Calculated properties

Formula	Symmetry	System	expt.	Method	Remark	Result
cubic Laves phase LaIr<sub>2</sub>	-	-	volume = 18.92 Å³/atom (diffraction)	HSE06 hybrid DFT	-	mean atomic volume 19 Å3/atom
CaZnGa3	I-4m2	(100) surface, 6.2 Å film	-	DFT-LDA	doubtful	near-Fermi-level density of states (DOS, window half-width ≈ 0.2 eV) 0.542 states/eV per atom